LAK predicts that La3RuAl2O9 in P4/mmm (remark: doubtful: it includes the strain energy of another functional's geometry) has an energy of formation of -3.20 eV per atom.
revTPSS predicts that Sr3AsSb in Pm-3m has a theoretical band gap of 0.33 eV.
HSE03 gives monoclinic YScSi2O7 in C2, #5 (ordering with C2 symmetry, 100% of pairs unlike) a theoretical band gap of 6.44 eV.
r2SCAN+SOC predicts that tetragonal Ca2MgPbGe2 in I-4, #82 has a density of states within about 0.4 eV of the Fermi level of 0.291 states/eV per atom.
rSCAN predicts that orthorhombic BaSn in Cmcm, #63 has a density of states within about 0.2 eV of the Fermi level of 0.323 states/eV per atom and a mean Fermi velocity of 3.456 10⁵ m/s.
DFT-r2SCAN gives cubic perovskite SrTiO3 a Poisson's ratio (Hill average) of 0.234, a longitudinal speed of sound in a polycrystal of 8.307 km/s, a transverse speed of sound in a polycrystal of 4.893 km/s and an elastic Debye temperature of 706.6 K. In experiments on it, the Poisson's ratio is 0.226 (perovskite, 298 K, Hill average of single-crystal elastic constants, ultrasonic pulse), the longitudinal speed of sound is 8.029 km/s (perovskite, 298 K, Hill average of single-crystal elastic constants, ultrasonic pulse), the transverse speed of sound is 4.77 km/s (perovskite, isotropic aggregate) and the Debye temperature is 689.6 K (perovskite, 298 K, from elastic constants, from room-temperature elastic constants).
DFT-r2SCAN gives SiMo4Ge7 in Pm a shortest distance from Mo to its first shell of neighbours of 2.544 Å and a longest distance from Mo to its first shell of neighbours of 2.879 Å.
DFT-PBE predicts that LaNbO4 in I41/a (-0.75% biaxial strain in the (001) plane) (remark: doubtful) has a hole mass (harmonic mean over directions) of 2.169 m_e.
SevenNet-0 (machine-learned potential) gives rhombohedral Sc2BiAlO6 in R3, #146 a volume of 11.8 Å³ per atom.
DFT-PBE gives SnSi5C6 in P3m1 (+2.4% biaxial strain in the (0001) plane) a lattice constant a of 3.253 Å, a lattice constant c of 15.59 Å, a density of 3.848 g/cm³, a mean distance to the nearest neighbour of 1.916 Å, a shortest distance from C to its first shell of neighbours of 1.856 Å and a longest distance from C to its first shell of neighbours of 2.081 Å.
DFT-PBE predicts that Hf3GeSn2 in P-6m2 has a volume of 23.4 Å³ per atom.
MACE-MPA-0+D3(BJ) (machine-learned potential) gives cubic Mg4SnSiO8 in F-43m, #216 an energy of formation of -2.72 eV per atom.
DFT-PBEsol predicts that TaNbBi2 in Imm2 has a lowest optical phonon at the zone centre (negative if imaginary) of 81.53 cm⁻¹.
DFT-PBE gives Ga2CS in R3m (+2% uniaxial strain along [0001]) (remark: without LO-TO splitting) a top optical phonon of 584 cm⁻¹.
DFT-PBE gives cubic MnIn2O4 in Fd-3m, #227 (+0.75% biaxial strain parallel to (001)) a largest spin moment on one atom of 4.001 μB, an energy relative to the unstrained cell of 0.778 meV/atom and a mean in-plane stress, positive in tension of 1.243 GPa.
B3LYP gives wurtzite CdTe (-1.5% strain applied along the [0001] axis) a theoretical band gap of 1.66 eV. As measured, CdTe (P63mc) has a band gap of 1.47 eV (film, UV-Vis absorption).
MEAM (force field) gives monoclinic MnFe2Ni in C2/m, #12 (+1% biaxial strain parallel to (001)) an energy relative to the unstrained cell of 1.344 meV/atom and a mean in-plane stress, positive in tension of 1.766 GPa.
WC gives WMo3S4Se4 in P3m1 (-1% biaxial strain in the (0001) plane) a theoretical band gap of 0.67 eV.
DFT-PBEsol predicts that a two-dimensional (2D) nanosheet of GeS (+0.8% in-plane uniaxial strain perpendicular to the shortest lattice vector) has a theoretical band gap of 1.23 eV.
DFT-PBE predicts that cubic Sc3BSn in Pm-3m, #221 has a bulk modulus of 83 GPa.
DFT-PBEsol predicts that tetragonal Pd2NiGe2Si in P-4m2, #115 (-3.6% biaxial strain parallel to (001)) has a volume of 14.0 Å³ per atom.
WC+SOC gives orthorhombic In4TeSe2S in Fmm2, #42 a theoretical band gap of 0.00 eV.
DFT-PBE predicts that PbSnO3 in Amm2 has a lattice constant a of 4.119 Å, a lattice constant b of 5.851 Å, a lattice constant c of 5.910 Å, a density of 8.718 g/cm³, a mean distance to the nearest neighbour of 2.121 Å and a shortest distance from Sn to its first shell of neighbours of 2.041 Å. Measurements on PbSnO3 (phase not stated) find a density of 8.1 g/cm³.
DFT-r2SCAN predicts that Sn4Hg2Se3Te3 in P2/m (at 4 GPa) has a density of states within about 0.4 eV of the Fermi level of 0.319 states/eV per atom.
PET-OMAD-S (machine-learned potential) gives cubic CsCdCl3 in Pm-3m a bulk modulus of 33 GPa.
PET-OMat-S (machine-learned potential) gives Mn6GaAl in Cmmm a bulk modulus of 126 GPa.
GW (G0W0 from PBE) gives zinc-blende ZnS a theoretical band gap of 3.37 eV. Experimentally, ZnS (F-43m) has a band gap of 3.68 eV (zincblende, 300 K).
DFT-PBE predicts that rhombohedral InBPAs in R3m, #160 has a volume of 19.6 Å³ per atom.
MACE-MPA-0 (machine-learned potential) gives tetragonal FeMn2Ni3 in P4mm, #99 an energy of formation of 0.00 eV per atom.
DFT-PBEsol predicts that V2STe2 in P-6m2 (+1.8% shear strain between [1-100] and [11-20]) has a spin polarisation near the Fermi level of -51.26 %, a largest spin moment on one atom of 1.062 μB, an energy relative to the unstrained cell of 0.331 meV/atom and a shear stress of 0.307 GPa.
DFT-PBEsol gives monoclinic In3Ga4AlP8 in Pm, #6 a mean electron mass of 0.09 electron masses.
DFT-PBEsol predicts that monoclinic HfZrTi2Si8 in Cm, #8 (remark: doubtful: it includes the strain energy of another functional's geometry) has an energy of formation of -0.67 eV per atom.